Simulation summary

formula	symmetry	system	theory	remark	result	experiment
CdSnTe4Zn2	I-4, tetragonal	-	GGA-PBEsol	-	ΔHf -0.24 eV/atom	-
BrCl3CsNa2Rb	Cm, monoclinic	-	HSE06 hybrid DFT	-	V/N 33.0 A^3/atom	-
Cl5N2P	P1, triclinic	-	HSE06+D3(BJ)	-	lowest optical-branch frequency at the BZ center (negative for an imaginary mode) -32.08 cm⁻¹	-
InSrZn2	F-43m, cubic	-	GGA-PBEsol	without LO-TO splitting	top zone-centre optical mode 165 cm⁻¹	-
TaW3Mo4	Pmmm	-	GGA-PBEsol	-	lowest optical-branch frequency at the BZ center (negative for an imaginary mode) 99.95 cm⁻¹	-
Cu2YGaS4	I-4	-	DFT-LDA	-	electron band mass 0.27 m0	-
h-BN	P6_3/mmc, hexagonal	uniaxially strained by +1.5% along [1-100], zero transverse strain	r²SCAN+rVV10	-	energy difference ΔE with respect to the unstrained lattice 5.624 meV/atom; uniaxial stress (tension positive) 13.44 GPa	-
AlB2Ga2Sb5	R3m, rhombohedral	-	SCAN+rVV10	-	ΔHf 0.22 eV/atom	-
Hf6In3Nb2W	Cmmm, orthorhombic	-	optPBE-vdW	-	theoretical energy gap 0.00 eV	-
InOSn3	Pm-3m, cubic	under biaxial strain of +2% in the (001) plane, other dimensions fixed	DFT-LDA	without LO-TO splitting	top zone-centre optical mode 85 cm⁻¹	-
NbMoSi2	P3m1	-	HSE06 hybrid DFT	-	theoretical energy gap 0.00 eV	-
GeRuTa	P-6m2, hexagonal	-	GGA-PBEsol	-	K0 239 GPa	-
ordered Si0.5Ge0.5	Fmmm, orthorhombic	pressurized to 1 GPa	DFT-LDA	without LO-TO splitting	top zone-centre optical mode 498 cm⁻¹	Si0.5Ge0.5 (diamond-type random alloy, Fd-3m): highest zone-centre phonon = 490 cm⁻¹ (film, 300 K, Raman scattering)
NaO2Tb	I4_1/amd, tetragonal	-	LDA (VWN)	-	magnetic moment per atom 1.50 μB/atom	-
TiNb3	Fm-3m	on the lattice of TiW3	DFT-LDA	-	density of states within about 0.2 eV of the Fermi energy 1.579 states/eV per atom; ⟨vF⟩ 4.575 10⁵ m/s	-
Ag2ZnSnS4	I-42m	+1% biaxial strain in the (110) plane	RS-DDH	-	theoretical energy gap 1.41 eV	-